{"compound": "C40 NbSi2", "system": "ε_[1-100] = +1.5%, uniaxial", "method": "PET-OMat-S (machine-learned potential)", "volume per atom [A^3/atom]": 14.9, "measured": "unstrained NbSi2 (P6222): volume 14.60 Å³/atom (diffraction)"}
{"compound": "B2 AlRu", "space_group": "Pm-3m, #221", "method": "r2SCAN", "bulk modulus [GPa]": 224, "measured": "bulk modulus 208 GPa (polycrystal, experimental column of Table 8)"}